Compound  Space group  System  Functional  Remark  Result  measured
alpha-cristobalite O2Si  -  +1.2% (001) biaxial strain  PBEsol  without LO-TO splitting  highest Γ-point phonon frequency 1190 cm^-1  unstrained O2Si (P41212): highest zone-centre phonon 1196 cm⁻¹ (powder, infrared spectroscopy)
beta-PtO2  Pnnm  -2.4% biaxial strain in the (001) plane  HSE06@PBE  -  theoretical bandgap energy 1.75 eV  PtO2 (P-3m1): band gap 1.3 eV (film, optical)
Si5Sn  #156  at the lattice parameters of GeSi5  GFN1-xTB (tight binding)  -  isotropic shear modulus μ (Hill approximation) 32.79 GPa; Hill-averaged Young's modulus 88.72 GPa; stiffness matrix element C11 148.8 GPa; stiffness matrix element C12 78.40 GPa; stiffness matrix element C13 68.42 GPa; stiffness matrix element C33 177.7 GPa  -
PbSnSSe  Amm2  -  GLLB-SC  -  me* 0.23 m₀  -
S2SeTe3Zn6  #157  +1.6% (0001) biaxial strain  PBEsol  without LO-TO splitting  highest Γ-point phonon frequency 296 cm^-1  -
CoNi2RuSi8  #99  +0.5% (001) biaxial strain  PBE  -  out-of-plane strain ε⊥ for the (001) orientation -0.610 %  -
merenskyite (PdTe2)  -  -  PBE  -  mean atomic volume 25.1 Å3/atom  volume 23.90 Å³/atom (113 K, diffraction)
GaInPSb  #25  -1.6% (001) biaxial strain  PET-OMAD-S+D3(BJ) (machine-learned potential)  -  E_strained − E_unstrained 3.120 meV atom⁻¹; average of the two in-plane principal stresses (tension taken as positive) -1.226 GPa  -
GeFe2O4  I-42m  -  PBE  not the ground state  D(E) averaged from about 0.2 eV below to about 0.2 eV above EF 0.668 states/eV per atom; spin polarization near EF -99.10 %; largest single-site spin moment (m_max) 3.327 μ_B  GeFe2O4 (Fd-3m): ordered moment 3 μB (for Fe, give or take 0.1, in a non-coplanar order with six propagation vectors, by neutron diffraction, on a single crystal)
Al5InP6  #25  -  GW (G0W0@PBE)  -  theoretical minimum direct band gap 2.057 eV  -
OSSn  #198  -  HSE06@PBE  -  theoretical minimum direct band gap 1.107 eV  -
GeSi3  Cmcm  -  PBEsol  -  isotropic shear modulus μ (Hill approximation) 59.39 GPa; Hill-averaged Young's modulus 145.3 GPa; polycrystalline Poisson's ratio ν (Hill average) 0.223; estimated Vickers hardness (empirical correlation) 8.968 GPa; speed of sound (longitudinal, polycrystalline) 7.267 km/s  -
AuTe2Tl  #119  -0.75% (001) biaxial strain  PBEsol  doubtful: the average over energy may be far from the value at the Fermi level itself, and can even change the other way  D(E) averaged from about 0.2 eV below to about 0.2 eV above EF 0.483 states/eV per atom  -
AlN3ScY  #44  [001] axis strained uniaxially by +1.2%  LDA  doubtful  me* 0.28 m₀  -
AuNi2  #139  opposite spins on successive (110) layers  PBEsol  -  largest single-site spin moment (m_max) 0.000 μ_B; relative energy E_rel (FM-initialized state taken as zero) 18.39 meV per Ni atom  -
h-BN  -  -  PBE0  -  theoretical bandgap energy 5.54 eV  band gap 6.4 eV (hexagonal, approximate)
Ge5N8Si  #6  +3% (001) biaxial strain  LAK  -  hole effective mass (harmonic mean over directions) 1.387 m₀  -
zinc-blende AlP  -  [110] axis strained uniaxially by +0.8%  PBEsol  without LO-TO splitting  highest Γ-point phonon frequency 434 cm^-1  unstrained AlP (zincblende, F-43m): zone-centre TO phonon 439.4 cm⁻¹ (single crystal)
CrMoO4  #35  [100] axis strained uniaxially by +1%  PBE  -  a 6.614 Å; unit cell dimension b 6.750 Å; c-axis lattice parameter 2.851 Å; ρ_calc 5.530 g/cm3; mean distance to the closest neighbouring atom 1.952 Å; shortest O–neighbor distance in the first coordination shell 1.942 Å  -
KGaSe2  I-42d  +2.4% biaxial strain in the (001) plane  PET-MAD-S 1.6 (machine-learned potential)  -  mean atomic volume 29.3 Å3/atom  -
Al2CS  #160  (0001)-plane biaxial strain: -3.6%, cell clamped out of plane  HSE06@PBE  -  theoretical bandgap energy 1.52 eV  -
MoS4W  #12  -  PET-OMAD-S+D3(BJ) (machine-learned potential)  -  mean atomic volume 16.4 Å3/atom  -
CdS6Zn5  #156  +1% (0001) biaxial strain  HSE06@PBE  -  theoretical bandgap energy 2.53 eV  -
TaMnB2  Amm2  -  r²SCAN  -  D(E) averaged from about 0.2 eV below to about 0.2 eV above EF 0.256 states/eV per atom; Fermi velocity averaged over the Fermi surface 4.115 10⁵ m/s; spin polarization near EF 15.88 %; largest single-site spin moment (m_max) 2.390 μ_B  -